Computed values

1. ordered Al₀.₇₅In₀.₂₅Se (space group Pm3̄m, No. 221), uniaxially strained by -0.8% along [110]: PET-MAD-S 1.6 (machine-learned potential) volume per atom 21.2 A^3/atom
2. Zn-Al compound Zn₃Al (space group I4/mmm, No. 139): HISS volume per atom 15.4 A^3/atom
3. ordered SnSe₀.₇₅Te₀.₂₅ (space group R3̄m, No. 166), under biaxial strain of -0.75% in the (0001) plane: r²SCAN volume per atom 28.2 A^3/atom
4. Nb-Ni-Co compound NbNiCo₄ (space group F4̄3m, No. 216): SOGGA volume per atom 11.3 A^3/atom
5. Na₂HfI₆ (sodium hafnium iodide) (space group R3̄, No. 148): r2SCAN+D3(BJ) volume per atom 37.7 A^3/atom
6. Y-Nb-Al compound YNb₂Al₄ (space group I4/mmm, No. 139): DFT-LDA volume per atom 17.7 A^3/atom
7. KSiO₂H (space group Cmcm, No. 63): SevenNet-0 (machine-learned potential) (remark: doubtful: it relaxed to a cell whose proportions differ from the given one's by over 8%) volume per atom 23.5 A^3/atom
8. YSc2AlN4 (space group R-3m): PET-OMat-S (machine-learned potential) volume per atom 11.5 A^3/atom
9. Mg3ZnSTe3 (space group R3m): r²SCAN volume per atom 29.5 A^3/atom
10. SiGe₄C (space group P3m1, No. 156): HISS volume per atom 18.3 A^3/atom
11. Al₂SSe₂ (space group C2/m, No. 12): rev-vdW-DF2 volume per atom 22.8 A^3/atom
12. ZnTiO₃ (zinc titanium oxide) (space group P1̄, No. 2): GGA-PBEsol volume per atom 14.1 A^3/atom
13. K₂CoO₂F (space group P3̄m1, No. 164): GGA-PBEsol volume per atom 12.4 A^3/atom
14. CsZnAs (cesium zinc arsenide) (space group P6̄m2, No. 187): MACE-MPA-0 (machine-learned potential) volume per atom 32.0 A^3/atom
15. Ag2HgGeTe4 (space group I-42m), +1.5% biaxial strain in the (100) plane: optPBE-vdW volume per atom 34.1 A^3/atom
16. AgTaCl₆ (silver tantalum chloride) (space group R3̄, No. 148), under biaxial strain of -0.75% in the (0001) plane: HSE volume per atom 26.6 A^3/atom
17. Ag-Al compound Ag₈Al (space group I4/mmm, No. 139), under biaxial strain of +3% in the (110) plane: SevenNet-l3i5 (machine-learned potential) volume per atom 17.9 A^3/atom
18. BaScCuTe3 (space group Cmcm): PET-OMAD-S (machine-learned potential) volume per atom 28.2 A^3/atom
19. In₂Ga₂AsP₂Sb (space group P2, No. 3), pressure: 2 GPa: r²SCAN volume per atom 24.9 A^3/atom
20. Ca4AuZn (space group P4/mmm): DFT-LDA volume per atom 27.3 A^3/atom
21. ordered Cd₀.₅Hg₀.₅S (space group P4̄m2, No. 115), pressure: 2 GPa: HSE volume per atom 24.9 A^3/atom
22. MgTe (magnesium telluride) (space group P4₂/mnm, No. 136), pressure: 1.5 GPa: DFT-LDA volume per atom 32.4 A^3/atom [observed: MgTe (P63mc) at ambient pressure: volume 33.00 Å³/atom (diffraction)]
23. Sr₂Bi₂O₇ (strontium bismuth oxide) (space group Imma, No. 74), under biaxial strain of -1% in the (010) plane: r2SCAN+D4 volume per atom 14.9 A^3/atom
24. WC-type MoC: PET-OMAD-S (machine-learned potential) volume per atom 10.2 A^3/atom